Simulation summary

With r²SCAN, we obtain for Cd2Ge7O16 in P-4b2 an atomic volume of 11.9 Å^3/atom. Measurements on it find a volume of 11.85 Å³/atom (diffraction).
Calculations on Cs2LuF5 in C2/m with r²SCAN yield a m_h* along b of 43 m_0.